Calculated properties

orthorhombic Au2AgIn (space group Amm2) by r2SCAN+rVV10 (remark: doubtful: it includes the strain energy of another functional's geometry) -> energy of formation -0.14 eV per atom
L12 Pt3Fe (space group Pm-3m) by MS2 (remark: not the ground state; doubtful: it includes the strain energy of another functional's geometry) -> energy of formation -0.21 eV per atom [experimental value: formation enthalpy = -82.6 kJ/mol (give or take 0.024)]
hexagonal vanadium disilicide by DFT (PBEsol) -> energy of formation -0.59 eV per atom [experimental value: formation enthalpy = -30 kcal/mol (298 K)]
monoclinic Ti2NbMoS8 (space group C2/m) by DFT (PBE) (remark: doubtful: it includes the strain energy of another functional's geometry) -> energy of formation -1.01 eV per atom